Simulation summary

## brannerite-type magnesium metavanadate
a fit to the RPA's screening (on r2SCAN's bands) results
screening parameter μ: 1.39 Å⁻¹

## silicon monophosphide (space group P63/mmc, #194)
r2SCAN results
V/N: 21.5 Å³/atom
experimental value: SiP (Cmc21): volume = 20.64 Å³/atom (293 K, diffraction)

## AlTi3B6O16 (space group Cm, #8)
r2SCAN+U results
enthalpy of formation: -2.87 eV per atom

## SnGeSe2 (space group R3m), temperature: 900, bands: hse06, carriers: holes, doping: 19
perturbation theory (r2SCAN) results
optical dielectric constant (AMSET input): 22.4

## Sr3CaAl2Ir2SbAsO6 (space group P4mm, #99)
r2SCAN results
V/N: 15.2 Å³/atom

## Sb2TeSe2 (space group P-3m1, #164)
r2SCAN+rVV10 results
V/N: 29.6 Å³/atom
experimental value: Sb2TeSe2 (R3m): volume = 28.79 Å³/atom (diffraction)

## Er5Hg2Te2 (space group Cmce)
r2SCAN+rVV10 results
remark: 4f moments left out
maximum local magnetic moment: 0.07 Bohr magnetons
saturation magnetization: 0.04 T
abs(P(E_F)): 54 %
FM stabilisation energy against the most favourable competing order: 5 meV per magnetic atom

## La3Se4 (space group I-43d, #220)
first-order quasi-harmonic phonons in HSE06 (with r2SCAN's k-mesh correction) results
fraction of the positive contribution to thermal expansion canceled by modes with negative Grüneisen parameters at room temperature (HSE06): 0.00 %

## BaCa3Se4 (space group R-3m), (01-15) surface
r2SCAN+rVV10 results
surface energy σ: 0.65 J/m^2

## Ag3CdIn4 (space group Amm2, #38)
r2SCAN+rVV10, from the Fermi surface results
mean plasma frequency: 6.92 eV

## Cu21OTe16 (space group Pm, #6)
PBEsol results
enthalpy of formation: -0.05 eV per atom

## FeCoB2 (space group Pmc21, #26)
PBEsol results
PBEsol orientation-averaged coefficient of linear thermal expansion α at room temperature in the full quasiharmonic approximation: 7.0 10⁻⁶/K
fraction of the positive contribution to thermal expansion canceled by modes with negative Grüneisen parameters at room temperature (PBEsol): 0.00 %

## Li3AuZnGaAs3 (space group C2221)
r2SCAN results
mass density: 6.01 g/cm3
energy above the lowest-energy combination of other phases: 48 meV per atom
cohesive energy: 2.89 eV per atom

## TiMo2C3 (space group P63/mmc, #194)
r2SCAN results
net spin moment: 0.00 Bohr magnetons per atom

## PbSb (space group P63/mmc)
r2SCAN results
V/N: 32.0 Å³/atom

## Li2Cu5S5 (space group C2, #5), wavelength: 633, thickness: 10
PBEsol results
633 nm reflectivity contrast between light polarizations: 6 points
average C_abs/V of a small sphere in water (λ = 400–700 nm): 8.9 μm² per μm³
average C_abs/V of a small sphere in water (λ = 700–1350 nm): 40.6 μm² per μm³
mean imaginary relative permittivity ε″ due to interband transitions in the 800–2500 nm range: 5.2